DFT results

| compound | space group | functional | calculated widest gap in the density of states around E_F [eV] | calculated HOMO-LUMO energy gap ΔE_HL [eV] | expt. |
|---|---|---|---|---|---|
| Ag1 Al1 S2 | P3m1 | DD-r²SCANH | 3.224 | 3.224 | Ag1 Al1 S2 (I-42d): band gap 3.13 eV (single crystal, room-temperature gap) |